Simulation summary

PET-OMAD-S (machine-learned potential) run on M-YTaO4 finished: isotropic shear modulus μ (Hill approximation) = 76.53 GPa, Young's modulus E in the Hill approximation = 197.9 GPa, ν_VRH = 0.293, longitudinal wave velocity of the polycrystalline aggregate = 5.842 km s⁻¹, transverse acoustic velocity vT in polycrystalline form = 3.163 km s⁻¹, Debye temperature ΘD from the average sound velocity = 458.0 K [experiment: YTaO4 (P2/c): Young's modulus 182 GPa (film, nanoindentation)]
PET-OMAD-S (machine-learned potential) run on TiVGe4 [F222] finished: isotropic shear modulus μ (Hill approximation) = 92.13 GPa, Young's modulus E in the Hill approximation = 222.7 GPa
PET-OMat-S (machine-learned potential) run on Ta2CrMoP4 [P3m1, No. 156] finished: isotropic shear modulus μ (Hill approximation) = 119.1 GPa, Young's modulus E in the Hill approximation = 296.7 GPa, elastic tensor component C11 = 282.6 GPa, elastic tensor component C12 = 111.3 GPa, elastic tensor component C13 = 145.7 GPa, elastic tensor component C33 = 428.0 GPa
PET-OMAD-S (machine-learned potential) run on Ba4BiAs [Cmcm] finished: isotropic shear modulus μ (Hill approximation) = 13.26 GPa, Young's modulus E in the Hill approximation = 33.71 GPa